DFT results

DFT (LDA) run on LaMnSbO in P4/nmm, on the lattice of LaZnSbO finished: net moment = 0.8 μB per atom
PET-OMat-S (machine-learned potential) run on rhenium molybdenum oxide (ReMoO₆) in P4/mmm, (001) biaxial strain, ε∥ = +2.4%, ε⊥ = 0 finished: energy relative to the unstrained cell = 27.67 meV/atom, mean in-plane stress, positive in tension = 12.47 GPa
SevenNet-0+D3(BJ) (machine-learned potential) run on copper indium gallium oxide (Cu₂InGaO₄) in Pmma finished: energy of formation = -1.3 eV per atom
DFT-HSE06 run on Ca₃SiS in P3m1 finished: theoretical band gap = 1.5 eV
PBE+D2 run on Bi2Te3-type indium(III) telluride in R-3m, under biaxial strain of -1.2% in the (0001) plane finished: density of states within about 0.2 eV of the Fermi level = 0.283 states/eV per atom
PET-MAD-S 1.6 (machine-learned potential) run on Ge₂Si in P3m1, [11-20] axis strained uniaxially by -0.75% finished: volume = 22 Å³ per atom
optB88-vdW run on magnesium zinc oxide (Mg₄Zn₃O₇) in R-3m finished: mean electron mass = 0.34 electron masses
DFT-PBE run on iron(III) sulfide in R-3c, (0001) biaxial strain, ε∥ = +1.6%, ε⊥ = 0 (remark: doubtful) finished: density of states within about 0.2 eV of the Fermi level = 0.385 states/eV per atom, energy relative to the unstrained cell = 7.012 meV/atom
optB88-vdW run on NaBi intermetallic in P4/mmm finished: theoretical band gap = 0.0 eV [expt.: band gap 0 eV (a metal, no gap)]
PBE+U run on cobalt thallium fluoride (Co₂TlF₆) in P1 finished: largest spin moment on one atom = 2.800 μB
DFT-PBE run on Mn2FeNi in P2/m, +0.8% biaxial strain in the (001) plane (remark: doubtful) finished: net moment = 0.5 μB per atom
rev-vdW-DF2 run on alpha-PbO in P4/nmm finished: density = 9.045 g/cm³, mean distance to the nearest neighbour = 2.341 Å, lattice constant a = 4.033 Å, lattice constant c = 5.039 Å, shortest distance from Pb to another atom = 2.341 Å [expt.: density 9.13 g/cm³ (α), a = 3.99, c = 5.02 Å (red, B10 type)]
PET-OMat-S (machine-learned potential) run on Rb₂TeF₆ in Fm-3m finished: lowest optical phonon at the zone centre (negative if imaginary) = -55.11 cm⁻¹
MACE-MPA-0 (machine-learned potential) run on Zr2GeSiTe8 in Pmmm finished: energy of formation = -0.3 eV per atom
DFT-PBEsol run on MnFe₂Pd₄Ni₅ intermetallic in Pmm2 finished: longest distance from Mn to its first shell of neighbours = 2.760 Å
DFT-PBEsol run on zirconium niobium molybdenum nitride (ZrNbMo₂N₄) in P2/m, under biaxial strain of +0.75% in the (001) plane finished: lattice constant a = 5.062 Å, lattice constant b = 2.920 Å, lattice constant c = 5.746 Å, density = 8.448 g/cm³, mean distance to the nearest neighbour = 2.188 Å, shortest distance from N to its first shell of neighbours = 2.157 Å
TPSS run on scandium zinc indium oxide (ScZnInO₄) in R3m finished: theoretical smallest direct gap = 1.951 eV
PBE+D3(BJ) run on ordered InSe₀.₇₅S₀.₂₅ in P3m1 (remark: doubtful) finished: density = 5.351 g/cm³, lattice constant c = 16.41 Å
MACE-MPA-0 (machine-learned potential) run on YInAlN3 in Imm2 finished: volume = 12 Å³ per atom
DFT-PBE run on NbTiCN in P3m1 finished: density of states within about 0.2 eV of the Fermi level = 0.446 states/eV per atom, mean Fermi velocity = 3.277 10⁵ m/s
DFT-PBEsol run on tungsten manganese silicide (W₂Mn₃Si) in P6₃/mmc, [0001] axis strained uniaxially by -3.6% finished: mean transverse strain = 1.009 %
PET-OMat-S (machine-learned potential) run on Mo₂RuCu intermetallic in P4mm finished: lowest optical phonon at the zone centre (negative if imaginary) = 70.17 cm⁻¹
PBE+D3(BJ) run on ordered GaSe₀.₅S₀.₅ in P3m1, under biaxial strain of -1.5% in the (0001) plane finished: lattice constant a = 3.638 Å, lattice constant c = 31.65 Å, density = 4.587 g/cm³, mean distance to the nearest neighbour = 2.405 Å, shortest distance from S to its first shell of neighbours = 2.363 Å, longest distance from S to its first shell of neighbours = 2.365 Å
DFT (LDA) run on zinc-blende ZnO, under biaxial strain of -1.5% in the (111) plane finished: volume = 11 Å³ per atom [expt.: unstrained ZnO (P63mc): volume 11.90 Å³/atom (293 K, diffraction)]
PET-OMat-S (machine-learned potential) run on Pb₄SSeTe₂ in Pmm2 finished: volume = 32 Å³ per atom
DFT-PBEsol run on Pd3Au in Pm-3m, on the lattice of Cu3Au finished: mean distance to the nearest neighbour = 2.626 Å, mean distance from the Pd site to its 12 nearest neighbours = 2.626 Å
DFT-PBEsol run on ordered Ge₀.₂₅Si₀.₇₅O₂ in P3, [0001] axis strained uniaxially by +1.6% finished: volume = 16 Å³ per atom
DFT-PBEsol run on magnesium hafnium oxide (Mg₃Hf₂O₇) in Cmc2₁ (remark: doubtful) finished: hole mass (harmonic mean over directions) = 1.013 m_e
DFT-PBEsol run on Sr3HfTi2O9 in P4/mmm, +0.5% biaxial strain in the (100) plane finished: hole mass (harmonic mean over directions) = 1.421 m_e, energy relative to the unstrained cell = 0.670 meV/atom, mean in-plane stress, positive in tension = 1.961 GPa
DFT-PBE run on ordered Ta₀.₅Nb₀.₅N in P-6m2 finished: energy of formation = -1.2 eV per atom
DFT-PBE run on ScTaFe₃Pt₃ intermetallic in P-4m2, under biaxial strain of +2% in the (001) plane finished: net moment = 0.7 μB per atom
PBE+D3 run on magnesium tin oxide (MgSn₃O₄) in Cm finished: mean electron mass = 0.39 electron masses